* LaCuSi (space group Immm): r2SCAN volume 21.4 Å³ per atom [expt.: LaCuSi (P63/mmc): volume 21.41 Å³/atom (diffraction)]
* YZr5Ru6 intermetallic (space group Cmmm): r2SCAN volume 17.7 Å³ per atom
* La1 O1 Se1 (space group I4/mmm): r2SCAN volume 22.4 Å³ per atom
* cesium mercury cadmium bromide Cs2HgCdBr6 (space group P21/c): r2SCAN+rVV10 volume 33.8 Å³ per atom
* rubidium sodium chromium chloride Rb2NaCrCl6 (space group Fm-3m): r2SCAN+U+rVV10 volume 25.4 Å³ per atom
* YMgNiPd intermetallic (space group F-43m): r2SCAN volume 17.9 Å³ per atom
* Cs2EuCl5 (space group Pnma): r2SCAN+rVV10 volume 33.6 Å³ per atom
* lithium scandium telluride LiSc2Te3 (space group Immm): r2SCAN+rVV10 volume 25.2 Å³ per atom
* Sc4Ru2GaSn intermetallic (space group R-3m): r2SCAN volume 18.2 Å³ per atom
* ZrNiZn4 (space group Pmma): r2SCAN volume 14.8 Å³ per atom
* Zr2Pt2Au (space group P4/mbm): r2SCAN volume 18.8 Å³ per atom
* NbNi12Al3 intermetallic (space group P4/mmm): r2SCAN volume 11.2 Å³ per atom
* Sc2Co2Sn intermetallic (space group Cmmm): r2SCAN volume 17.5 Å³ per atom
* scandium cobalt germanide ScCo3Ge2 (space group C2/m): r2SCAN volume 14.0 Å³ per atom
* cesium silver plutonium iodide Cs2AgPuI6 (space group C2/m): r2SCAN+rVV10 volume 42.6 Å³ per atom
* Nb2VPd intermetallic (space group P4/mmm): r2SCAN volume 16.1 Å³ per atom